Cu2ZnGeSe4 [I-4] (-2.25% biaxial strain in the (001) plane) was studied in PBEsol, where its a-axis length equals 5.446 Å, its cell parameter along the c axis equals 11.38 Å, its density ρ equals 5.713 g/cc, its average nearest-neighbor distance equals 2.380 Å, its d_min(Se–first shell) equals 2.365 Å and its longest Se–neighbour distance in the first coordination sphere equals 2.427 Å. Experimentally, unstrained Cu2ZnGeSe4 (tetragonal) has a density of 5.48 g/cm³. Experimentally, unstrained Cu2ZnGeSe4 (I-4) has a = 5.61 Å (X-ray diffraction).
hexagonal ordered W0.5Mo0.5Te2 [P-6m2] was studied in GW (G₀W₀@PBE), where its theoretical min. direct gap equals 1.316 eV.